First-principles data

formula	space group	case	measured	method	remark	result
monoclinic indium monoselenide	C2/m	2D form, 2-layer stack	InSe (layered, R3m): electron affinity = 4.45 eV (few layers)	HSE06@PBE	-	electron affinity (EA) 3.66 eV
RbBF4	Cmcm	Zn substituting for B, 1 in 6	-	PBEsol	-	net spin magnetization integrated over the cell 1 μB; maximum local spin moment 0.256 μB
ordered AlP0.4As0.6	Cm	-	-	PET-MAD-S 1.6 (machine-learned potential)	-	volume per atom 21.9 Å^3/atom
ordered In0.5Ga0.5Te	-	2D form	-	PBE	doubtful: it includes the strain energy of another functional's geometry	formation enthalpy -0.34 eV per atom